At the HSE06 level, rock-salt indium phosphide (ε_biax = -0.5% in the (001) plane) shows a DOS within ~0.2 eV of E_F of 0.413 states/eV per atom, an average electron speed at the Fermi level of 8.234 10⁵ m/s, a strain energy of 0.233 meV per atom and an average of the two in-plane principal stresses (tension taken as positive) of -0.615 GPa. According to r2SCAN, V4RhPt (F-43m) (+1.2% biaxial strain in the (001) plane) has a DOS within ~0.2 eV of E_F of 0.836 states/eV per atom, a strain energy of 3.164 meV per atom and an average of the two in-plane principal stresses (tension taken as positive) of 3.242 GPa. At the revTPSS level, trigonal NiAu3InBi (P3m1, trigonal) shows a DOS within ~0.2 eV of E_F of 0.373 states/eV per atom. At the TASK level, epsilon-Fe3Ge shows a DOS within ~0.2 eV of E_F of 0.501 states/eV per atom, a spin polarization near the Fermi level of -34.90 % and a max. atomic spin moment m_s of 2.755 μB. When it is measured, the ordered moment is 2 μB (hexagonal kagome, Mn3Sn type, for Fe). According to BEEF-vdW, cubic TiCo (Pm-3m, cubic) has a DOS within ~0.2 eV of E_F of 0.939 states/eV per atom, an average electron speed at the Fermi level of 3.369 10⁵ m/s, a spin polarization near the Fermi level of 47.19 %, a max. atomic spin moment m_s of 0.984 μB, a magnetocrystalline anisotropy energy (positive for an easy axis) of 0.000 meV per atom and a uniaxial magnetocrystalline anisotropy constant K_u (positive for easy axis) of 0.000 MJ/m³. At the N12 level, rhombohedral PdNi3GeSi3 (R3, rhombohedral) (under uniaxial strain of +2% in the [11-20] direction) shows a DOS within ~0.2 eV of E_F of 0.345 states/eV per atom. At the PBEsol level, trigonal Ir3Si2 (P-3m1, trigonal) (ε_biax = +1% in the (0001) plane) shows a DOS within ~0.2 eV of E_F of 0.203 states/eV per atom, a strain energy of 3.084 meV per atom and an average of the two in-plane principal stresses (tension taken as positive) of 3.626 GPa. At the HSE06 level, tetragonal NbSbTe (P4/nmm, tetragonal) (at the lattice parameters of PuSbTe) shows a DOS within ~0.2 eV of E_F of 0.534 states/eV per atom. According to HSE06, monoclinic Zr2Ir2Cu (C2/c, monoclinic) (remark: doubtful: it relaxed to a cell whose proportions differ from the given one's by over 8%) has a DOS within ~0.2 eV of E_F of 0.612 states/eV per atom. At the PBEsol level, tetragonal InGaBi2 (P-4m2, tetragonal) shows a DOS within ~0.2 eV of E_F of 0.120 states/eV per atom, a G_H of 16.00 GPa, a Hill Young's modulus E_H of 42.17 GPa, a C11 of 62.13 GPa, a C12 of 22.27 GPa and a C13 of 31.47 GPa. At the WC level, ScPtAgAl (F-43m) shows a DOS within ~0.2 eV of E_F of 0.482 states/eV per atom and an average electron speed at the Fermi level of 5.679 10⁵ m/s. According to WC, trigonal ScInPo2 (P-3m1, trigonal) has a DOS within ~0.2 eV of E_F of 0.180 states/eV per atom, an average electron speed at the Fermi level of 5.072 10⁵ m/s, a G_H of 17.16 GPa, a Hill Young's modulus E_H of 44.34 GPa, a C11 of 52.23 GPa and a C12 of 23.32 GPa. At the LDA (VWN) level, tetragonal Fe2AgAl3 (P4/mmm, tetragonal) shows a DOS within ~0.2 eV of E_F of 0.820 states/eV per atom, a spin polarization near the Fermi level of -39.22 % and a max. atomic spin moment m_s of 0.338 μB. At the M06-SX level, rhombohedral Gd2Rh3Al (R-3m, rhombohedral) shows a DOS within ~0.2 eV of E_F of 0.262 states/eV per atom, a spin polarization near the Fermi level of 14.44 % and a max. atomic spin moment m_s of 6.989 μB. According to PBEsol, orthorhombic Ni3Fe (Pmmn, orthorhombic) (ε_biax = -2% in the (001) plane) (remark: doubtful: the average over energy may be far from the value at the Fermi level itself, and can even change the other way) has a DOS within ~0.2 eV of E_F of 0.814 states/eV per atom. According to r2SCAN, trigonal MgTlO6Br (P312, trigonal) has a DOS within ~0.2 eV of E_F of 0.427 states/eV per atom, a G_H of 48.16 GPa, a Hill Young's modulus E_H of 128.4 GPa, a C11 of 235.5 GPa, a C12 of 106.0 GPa and a C13 of 75.20 GPa. According to PBEsol, Ge3Si4C3 (R3m) (+3% uniaxial strain along [11-20]) has a DOS within ~0.2 eV of E_F of 0.173 states/eV per atom, a strain energy of 5.567 meV per atom and a uniaxial stress σ (positive in tension) of 4.336 GPa. At the r2SCAN level, orthorhombic CoPd5 (Amm2, orthorhombic) shows a DOS within ~0.2 eV of E_F of 1.024 states/eV per atom, a spin polarization near the Fermi level of -61.37 % and a max. atomic spin moment m_s of 2.358 μB. At the r2SCAN+SOC level, NpN (P63mc) shows a DOS within ~0.2 eV of E_F of 0.496 states/eV per atom, a max. atomic spin moment m_s of 3.596 μB and a magnitude of the largest atomic orbital magnetic moment of 1.485 μB. Experiment gives NpN (Fm-3m) an ordered moment of 1.4 μB (for Np, on a polycrystal). According to AM05, hexagonal ZnAl2GeO6 (P-6m2, hexagonal) has a DOS within ~0.2 eV of E_F of 0.071 states/eV per atom. At the SG4 level, monoclinic molybdenum oxydibromide (MoOBr2) (C2/m, monoclinic) (ε_biax = +1.2% in the (100) plane) shows a DOS within ~0.2 eV of E_F of 0.406 states/eV per atom. According to PBEsol, hexagonal Nb6CuAsP (P-6, hexagonal) (ε_biax = -1.2% in the (0001) plane) has a DOS within ~0.2 eV of E_F of 0.842 states/eV per atom, a strain energy of 3.485 meV per atom and an average of the two in-plane principal stresses (tension taken as positive) of -3.064 GPa. According to r2SCAN, monoclinic Rh3Ru5 (P2/m, monoclinic) has a DOS within ~0.2 eV of E_F of 0.956 states/eV per atom. At the LDA (VWN) level, tetragonal ZrAu5Ag2 (I4/mmm, tetragonal) shows a DOS within ~0.2 eV of E_F of 0.350 states/eV per atom. According to PBEsol, orthorhombic CaPd3Ge (Imma, orthorhombic) has a DOS within ~0.2 eV of E_F of 0.464 states/eV per atom, a G_H of 32.90 GPa, a Hill Young's modulus E_H of 88.90 GPa, an isotropic Poisson ratio (VRH) of 0.351, an isotropic aggregate V_P of 4.217 km s⁻¹ and a transverse elastic wave velocity in the polycrystal of 2.020 km s⁻¹. At the PBEsol level, Cu3AsS4 (P-43m) (-1.6% biaxial strain in the (001) plane) shows a DOS within ~0.2 eV of E_F of 0.297 states/eV per atom, a strain energy of 2.462 meV per atom and an average of the two in-plane principal stresses (tension taken as positive) of -1.373 GPa. At the WC level, orthorhombic Pt3Ag5 (Cmmm, orthorhombic) (remark: doubtful) shows a DOS within ~0.2 eV of E_F of 0.419 states/eV per atom. At the MS1 level, monoclinic WCoRu3 (Cm, monoclinic) (under uniaxial strain of +1% in the [001] direction) shows a DOS within ~0.2 eV of E_F of 0.914 states/eV per atom. At the mBEEF level, Ru3Pt5 (Cmmm) (on the lattice of Ru3Ni5) shows a DOS within ~0.2 eV of E_F of 0.883 states/eV per atom. According to HSE06, monoclinic Si7C (Pm, monoclinic) (7.5 GPa) has a DOS within ~0.2 eV of E_F of 0.031 states/eV per atom. According to AM05, tetragonal In2Au4SbP (I4/mmm, tetragonal) (remark: doubtful) has a DOS within ~0.2 eV of E_F of 0.457 states/eV per atom. At the PBEsol level, MnFe3N4 (P-43m) shows a DOS within ~0.2 eV of E_F of 0.956 states/eV per atom, a spin polarization near the Fermi level of -7.80 % and a max. atomic spin moment m_s of 0.282 μB.